Crystal; Symmetry; Case; Functional; Mean atomic volume [Å3/atom]; lab value
orthorhombic CsNa₂Bi; Pmmn, no. 59; at 1.5 GPa; r2SCAN+SOC; 32; -
tetragonal HfNb₃N₄; I4/mmm, no. 139; -; GGA-PBEsol; 11; -
trigonal GeBiSe₃; P3̄1m, no. 162; -; rVV10; 29; -
orthorhombic CuGaSeTe; I2₁2₁2₁, no. 24; -; vdW-DF3-opt2; 25; -
orthorhombic TiNbGe₂Si₂; F222, no. 22; -; AM05; 15; -
cubic ordered Mg₀.₇₅Zn₀.₂₅O; Pm3̄m, no. 221; -; GGA-PBEsol; 9; -
cubic HfPtSi; F4̄3m, no. 216; at 10 GPa; SCAN+rVV10; 17; HfPtSi (Pnma) at ambient pressure: volume = 15.91 Å³/atom (diffraction)
orthorhombic TaNb₄Mo; Cmmm, no. 65; ε_[100] = -1%, uniaxial; HSE; 17; -
hexagonal close-packed Sn; -; -; r²SCAN; 27; Sn (I41/amd): volume = 27.05 Å³/atom (diffraction)
tetragonal CaNiGa₆; P4/mmm, no. 123; -; GGA-PBEsol; 17; -
MgZn4HgO6; C2; -; HSE; 10; -
hexagonal Sc₃AuZn₃Si₂; P6̄2m, no. 189; -; r2SCAN+SOC; 17; -